Computed values

orthorhombic Ru2Si3; PBE0; calculated energy band gap 1.75 eV [measured: band gap = 1.1 eV (300 K)]
La4FeSb2Se10 (Pbcm); HSEsol; calculated energy band gap 1.66 eV
SnAg2BaS4 (I222, #23), r²SCAN-relaxed geometry; GLLB-SC; calculated energy band gap 1.36 eV [measured: band gap = 1.77 eV (powder, UV-Vis-NIR diffuse reflectance)]
TaTlS3 (Pnma, #62); HSE06, corrected for spin-orbit coupling; calculated energy band gap 1.23 eV [measured: optical gap = 0.78 eV (at an unstated temperature)]
InSb2Se4Br (C2/m, #12); PBE0; calculated energy band gap 2.28 eV [measured: band gap = 1.35 eV (UV-vis diffuse reflectance)]
smithsonite (ZnCO3); r²SCANh; calculated energy band gap 5.49 eV
LiGaSe2 (Pna21), on the r2SCAN structure; r²SCAN with spin-orbit coupling; calculated energy band gap 2.63 eV [measured: band gap = 3.34 eV (single crystal, 298 K)]
enargite-type Cu3PS4, r²SCAN-relaxed geometry; HISS; calculated energy band gap 2.72 eV
SnBa2CsS4Cl (P21/c, #14), geometry optimized at the r²SCAN+rVV10 level; HISS; calculated energy band gap 4.28 eV [measured: SnBa2CsS4Cl (α, monoclinic): band gap = 2.6 eV]
NiHoSb (F-43m, #216); HSEsol (remark: 4f levels left out); calculated energy band gap 0.44 eV [measured: band gap = 0.15 eV (thermal activation gap)]
rocksalt EuSe; DFT (LDA); calculated energy band gap 0.00 eV [measured: optical gap = 1.85 eV (NaCl structure, 300 K, absorption edge, optical absorption)]
KAg2SbS3 (P-1), on the r2SCAN structure; G0W0@HSE06; calculated energy band gap 3.05 eV
Zn2SiO4-I; BLYP; calculated energy band gap 2.74 eV [measured: band gap = 5.4 eV (willemite)]
marcasite-type RuSb2, r²SCAN-relaxed geometry; PBE0; calculated energy band gap 1.12 eV [measured: band gap = 0.29 eV (marcasite, single crystal, electrical resistivity)]
beta-NaFeO2-type ZnGeN2, r²SCAN-relaxed geometry; HSE06 with spin-orbit coupling; calculated energy band gap 3.25 eV [measured: band gap = 3.3 eV (orthorhombic, direct)]
AlBr3 (P21/c, #14); hybrid DFT (HSE06) (remark: it relaxed far from the starting structure); calculated energy band gap 5.62 eV